Computed values

formula; symmetry; system; experiment; method; remark; result
SnMgGe2N4; Cm; under an applied pressure of 10 GPa; -; r2SCAN; -; computed band gap 1.2 eV
lanthanum hexaboride (LaB6); Pm-3m; -; volume = 10.26 Å³/atom (diffraction); PBE; -; volume 10 Å³ per atom
tetragonal ZrOS; P4/nmm; -3% uniaxial strain along [110]; unstrained ZrOS (P213): volume = 15.40 Å³/atom (diffraction); PET-OMAD-S (machine-learned potential); -; volume 13 Å³ per atom
cubic stannous telluride; -; -; a = 6.33 Å (rock-salt, 300 K); rVV10; doubtful: the cell's symmetry or starting geometry may have kept it from a lower structure; "mean distance to the nearest neighbour 3.232 Å; lattice constant a 6.465 Å; mean distance from the Sn site to its 3 nearest neighbours 3.232 Å"
tin platinum selenide (SnPtSe4); -; sheet, in-plane εxx = εyy = -1%; -; LDA; -; computed smallest direct gap 1.142 eV
C16 NiZr2; -; -; -; LDA; -; density of states within about 0.2 eV of the Fermi level 1.068 states/eV per atom
hafnium tin oxide (HfSnO4); R-3m; -; -; PBEsol; -; "density 9.242 g/cm³; mean distance to the nearest neighbour 2.176 Å; lattice constant a 3.527 Å; lattice constant c 18.08 Å; mean distance from the Sn site to its 8 nearest neighbours 2.194 Å"
gold indium scandium fluoride (Au2InScF6); Fm-3m; -; -; PBEsol; -; volume 15 Å³ per atom
TaCrO3F2; Cmcm; -; -; PBE+U; -; volume 14 Å³ per atom
manganese cobalt fluoride (MnCoF4); Cmm2; -; -; PBE; doubtful; hole mass (harmonic mean over directions) 6.269 m_e
Hf2Rh; I4/mcm; -; -; PET-OMAD-S (machine-learned potential); -; "elastic constant C11 169.9 GPa; elastic constant C12 135.2 GPa; elastic constant C13 92.53 GPa; elastic constant C33 147.9 GPa; elastic constant C44 12.22 GPa"
bcc molybdenum; -; (001)-plane biaxial strain: +1.5%, cell clamped out of plane; -; PBE; -; "mean distance to the nearest neighbour 2.762 Å; shortest distance from Mo to its first shell of neighbours 2.762 Å; longest distance from Mo to its first shell of neighbours 2.762 Å"